compound & symmetry & system & theory & remark & result & experiment \\
\hline
Al3GaN2P2 & Pm, No. 6 & - & SCAN & doubtful: it includes the strain energy of another functional's geometry & energy relative to the composition-weighted average of Ga2NP and Al2NP in their Pmn21 forms 35.61 meV atom⁻¹ & - \\
monoclinic Cr3Te4(110) & - & 3.7 Å film & DFT-PBEsol & - & workfunction 4.6 eV & Cr3Te4 (C2/m): work function 5.49 eV (film, 7 nm, synchrotron photoemission) \\
In2Ga4P2SbAs3 & P1, No. 1 & - & DFT-r2SCAN & - & ρ_calc 5.158 g/cm3; nearest-neighbor distance averaged over all atoms 2.440 Å; unit cell dimension a 7.102 Å; b-axis length 7.115 Å; c-axis length 7.140 Å; average bond length from As to its 4 closest atoms 2.519 Å & - \\
demicheleite-(I) (BiSI) & Pnma & (010) surface, 4.2 Å film & MACE-MPA-0+D3(BJ) (machine-learned potential) & - & specific surface energy 0.3 J/m^2 & - \\
diniobium pentoxide(010) & Pmmn, No. 59 & 19.3 Å film & PBE0@PBE & - & calculated lowest direct bandgap 4.627 eV & bulk Nb2O5 (orthorhombic, Pbam): band gap 3.5 eV \\
ordered W0.75Mo0.25(010) & Cmmm, No. 65 & 4.5 Å film & DFT-PBE & - & calculated bandgap energy 0.0 eV & - \\
CsCrP2Te7 & C2, No. 5 & - & DFT-PBE & - & unit cell dimension a 10.24 Å; b-axis length 11.15 Å; c-axis length 7.773 Å; ρ_calc 4.285 g/cm3; nearest-neighbor distance averaged over all atoms 2.674 Å; angle β between the conventional lattice vectors a and c 95.34 ° & - \\
ordered Sn0.5Ge0.5O2(100) & I-4m2, No. 119 & 5.8 Å film & AM05 & - & electron affinity χ 5.0 eV & - \\